Simulation summary

elpasolite Rb2KInF6
functional: DFT (PBEsol)
mean atomic volume: 19.0 Å^3/atom
lab value: volume 18.78 Å³/atom (298 K, diffraction)

Fe6CoPt (space group Amm2)
functional: EAM (force field)
mean atomic volume: 11.5 Å^3/atom

2H-indium arsenide
functional: PBEsol+D3(BJ)
mean atomic volume: 27.3 Å^3/atom
lab value: InAs (F-43m): volume 27.79 Å³/atom (diffraction)

SnSiO4 (space group I-4)
functional: DFT (PBE)
mean atomic volume: 18.3 Å^3/atom

delta2-molybdenum mononitride
functional: DFT (PBEsol)
mean atomic volume: 9.8 Å^3/atom
lab value: MoN (P63mc): volume 10.01 Å³/atom (diffraction)

Ti2MoN3 (space group P-3m1)
functional: WC
mean atomic volume: 9.6 Å^3/atom

cubic perovskite lead titanate, optimized from Pm-3m input geometry
functional: DFT (PBEsol)
mean atomic volume: 12.1 Å^3/atom
lab value: PbTiO3 (P4mm): volume 12.67 Å³/atom (158 K, diffraction)

Zn7S4Se3 (space group R3m), R3m ordering, 29% unlike pairs
functional: r2SCAN meta-GGA
mean atomic volume: 20.9 Å^3/atom

ScYO3 (space group P3m1), under 10 GPa pressure
functional: DFT (PBEsol)
mean atomic volume: 11.4 Å^3/atom

SnSi5Ge6 (space group C2)
functional: DFT (PBE)
mean atomic volume: 23.3 Å^3/atom

alpha-GaPO4 (space group P3121), -0.75% biaxial strain in the (0001) plane
functional: DFT (PBE)
mean atomic volume: 13.4 Å^3/atom
lab value: unstrained GaPO4 (P3121): volume 12.60 Å³/atom (173 K, diffraction)

GeSi2O6 (space group C2), +2.4% equibiaxial strain in (001)
functional: SevenNet-l3i5 (machine-learned potential)
mean atomic volume: 14.2 Å^3/atom

Ba3FeV2O9 (space group P6_3/mmc)
functional: PBE+U
mean atomic volume: 13.6 Å^3/atom

BaSrZr2O6 (space group Imm2), under 8 GPa pressure
functional: r²SCAN+rVV10
mean atomic volume: 13.7 Å^3/atom

CoPtAl2 (space group P4/mmm)
functional: CHGNet 0.3.0 (machine-learned potential)
mean atomic volume: 13.2 Å^3/atom

Zn4SeS3 (space group P-43m), under 15 GPa pressure
functional: rSCAN
mean atomic volume: 17.5 Å^3/atom